boron phosphide (P$\bar{6}$m2) / GFN1-xTB (tight binding) / Hill-averaged shear modulus G$_{H}$: 37.37 GPa / VRH-averaged elastic modulus E: 96.25 GPa / elastic stiffness c11: 411.7 GPa / elastic stiffness c12: 155.7 GPa / elastic stiffness c13: 2.36 GPa; vs measured: BP (F-43m): shear modulus = 136 GPa, Young's modulus = 362 GPa (polycrystal, nanoindentation)
CoAuSn$_{8}$ (C222) / PBE / electronic DOS in a window of about ±0.2 eV centered on the Fermi energy: 0.381 states/eV per atom